{"formula": "IrNiSi", "sg": "P4/nmm, tetragonal", "xc": "SevenNet-l3i5 (machine-learned potential)", "volume [Å³/atom]": 13}
{"formula": "C18H8N4O2", "sg": "C2/m, monoclinic", "case": "at 6 GPa", "observed": "C18H8N4O2 (C2/m) at ambient pressure: volume 10.04 Å³/atom (296 K, diffraction)", "xc": "HSE06+D3", "volume [Å³/atom]": 8}
{"formula": "NbSi", "sg": "P63/mmc, hexagonal", "xc": "PBEsol", "volume [Å³/atom]": 16}
{"formula": "BiCd2O6P", "sg": "Cmc21, orthorhombic", "xc": "HSE06", "volume [Å³/atom]": 14}